DFT results

Q: What does revPBE give for colquiriite LiCaAlF6?
A: The unit cell dimension a is 5.156 Å and the cell length c is 9.873 Å.
Experiment gives LiCaAlF6 (P-31c) a = 5.007, c = 9.642 Å (diffraction).

Q: What does r2SCAN+rVV10 give for B2 TiOs (Pm-3m, no. 221)?
A: The cohesive energy per atom is 7.55 eV per atom.

Task: estimate the r2SCAN0 result for sigma-phase Ta2Al.
Answer: unit cell dimension a 9.894 Å and cell length c 5.176 Å
As measured, it has a = 9.828, c = 5.232 Å (Nb2Al type).

Q: What does revPBE+D3 give for monoclinic In1 Nb1 O6 Sr2 (P21/c, no. 14)?
A: The mean atomic volume is 13.5 Å³/atom.
When In1 Nb1 O6 Sr2 (P21/c) is measured, the volume is 13.35 Å³/atom (diffraction).

Q: What does PBE0 give for 1T-SnSe2?
A: The unit cell dimension a is 3.823 Å and the cell length c is 6.958 Å.
Experiment gives it a = 3.799 Å (CdI2 type (C6)).

Q: What does r2SCAN+D3 give for cubic Al5 Er3 O12 (Ia-3d, no. 230)?
A: The unit cell dimension a is 11.899 Å.
In the lab, Al5 Er3 O12 (Ia-3d) shows a = 11.983 Å (295 K, diffraction).

Task: estimate the r2SCAN result for orthorhombic PdS2 (Pbca).
Answer: enthalpy of formation -0.35 eV per atom
As measured, it has a formation enthalpy of -78.211 kJ/mol (298 K).

Task: estimate the r2SCAN result for cubic Cs2NaFeCl6 (remark: the highest of several; with HSE06's ε∞).
Answer: LO phonon frequency at Γ 293 1/cm

Task: estimate the HSE06 with spin-orbit coupling result for rock-salt PbTe (Fm-3m) (on the r2SCAN+rVV10 structure).
Answer: theoretical band gap 0.19 eV
As measured, it has a band gap of 0.3 eV (approximate).

Q: What does r2SCAN+D3 give for rhombohedral Bi1 K1 Se2 (R-3m, no. 166)?
A: The enthalpy of formation is -0.94 eV per atom.

Q: What does LAK give for zabuyelite (Li2CO3)?
A: The theoretical band gap is 5.90 eV.
When Li2CO3 (C2/c) is measured, the optical gap is 7.5 eV (roughly, between 7.1 and 7.6 eV by the onset's assumed shape, at 295 K, by reflection electron energy loss spectroscopy).

Q: What does AM05 give for monoclinic Ba(IO3)2·H2O (C2/c, no. 15)?
A: The theoretical band gap is 3.68 eV.

Q: What does r2SCAN give for L12 PdCu3?
A: The enthalpy of formation is -0.10 eV per atom.

Q: What does r2SCANh give for delta-AlO(OH) (Pmn21, no. 31)?
A: The bulk modulus K is 175 GPa.
In experiments on it, the bulk modulus is 152 GPa (powder, static compression).

Task: estimate the r2SCAN result for scheelite SrWO4.
Answer: unit cell dimension a 5.431 Å and cell length c 11.930 Å
When it is measured, a = 5.411, c = 11.924 Å (tetragonal).

Task: estimate the PBEsol, at 300 K with vibrations, on the crystal relaxed again in that result for fluorite EuF2.
Answer: mean atomic volume 16.2 Å³/atom
Experimentally, it has a volume of 16.23 Å³/atom (diffraction).

Q: What does OFR2 give for YbP (Fm-3m)?
A: The elastic stiffness coefficient c33 is 192 GPa, the elastic stiffness coefficient c44 is 28.5 GPa and the elastic stiffness coefficient c66 is 28.5 GPa.
Experimentally, it has a C44 of 62 GPa (NaCl structure, single crystal, Brillouin scattering).

Task: estimate the PBEsol, at 300 K with vibrations, on the crystal relaxed again in that result for 3C-SiC.
Answer: mean atomic volume 10.4 Å³/atom
When SiC (F-43m) is measured, the volume is 10.35 Å³/atom (diffraction).

Q: What does HSE06+D3 give for SrB6 (Pm-3m)?
A: The theoretical band gap is 0.35 eV.
In experiments on SrB6 (Pm-3m), the band gap is 1.15 eV (cubic hexaboride, single crystal, ARPES).

Q: What does vdW-DF2 give for monoclinic Cr1 F2 (P21/c, no. 14)?
A: The mean atomic volume is 14.1 Å³/atom.
As measured, it has a volume of 12.96 Å³/atom (diffraction).

Task: estimate the r2SCAN+D3 result for layered LiVO2.
Answer: spin moment per V atom 1.39 Bohr magnetons

Task: estimate the r2SCANh result for Rb2Cu2TiS4 (P42/mcm) (on the r2SCAN structure).
Answer: theoretical smallest direct gap 2.83 eV

Task: estimate the BLYP result for Magnéli phase Ti4O7.
Answer: mean atomic volume 11.1 Å³/atom
In the lab, it shows a volume of 10.57 Å³/atom (diffraction).

Q: What does BLYP, Reuss's bound, as under hydrostatic pressure give for orthorhombic Ba1 F4 Mn1 (Cmc21, no. 36)?
A: The bulk modulus K is 49 GPa.

Q: What does PBEsol+U give for tetragonal Cu1 Gd2 O4 (I4/mmm, no. 139) (remark: of the electrons alone, at long wavelengths, on the crystal relaxed again in that, with a U of 7 eV on Cu)?
A: The refractive index n is 2.63 and the birefringence Δn is 0.649.

Task: estimate the HSE06 result for SrAl2O4 (P21).
Answer: theoretical smallest direct gap 6.02 eV
In the lab, it shows a band gap of 6.5 eV.

Task: estimate the HSEsol result for C54 TiSi2 (Fddd).
Answer: enthalpy of formation -0.64 eV per atom
As measured, TiSi2 (Fddd) has a formation enthalpy of -170 kJ/mol (give or take 0.029, by high-temperature calorimetry).

Q: What does revPBE give for uraninite (UO2)?
A: The bulk modulus K is 188 GPa.
In experiments on UO2 (Fm-3m), the bulk modulus is 212 GPa (cubic, polycrystal, 293 K).

Task: estimate the revPBE result for Au (Fm-3m).
Answer: mean atomic volume 18.4 Å³/atom
Experiment gives it a volume of 16.88 Å³/atom (293 K, diffraction).

Q: What does LDA give for wurtzite AlN (P63mc, no. 186) (remark: without LO-TO splitting)?
A: The maximum zone-center phonon frequency (no LO-TO splitting) is 730 1/cm.
In experiments on AlN (F-43m), the highest zone-centre phonon is 646 cm⁻¹ (film, infrared spectroscopic ellipsometry).

Task: estimate the HSE06+D3 result for α-MnMoO4 (C2/m, no. 12) (remark: D3 may have made this false).
Answer: mean atomic volume 14.0 Å³/atom
Experiment gives MnMoO4 (C2/m) a volume of 14.23 Å³/atom (diffraction).

Task: estimate the optB86b-vdW result for tetragonal H2 O4 P1 Rb1 (I-42d, no. 122).
Answer: mean atomic volume 12.9 Å³/atom
In experiments on H2 O4 P1 Rb1 (Fdd2), the volume is 13.04 Å³/atom (diffraction).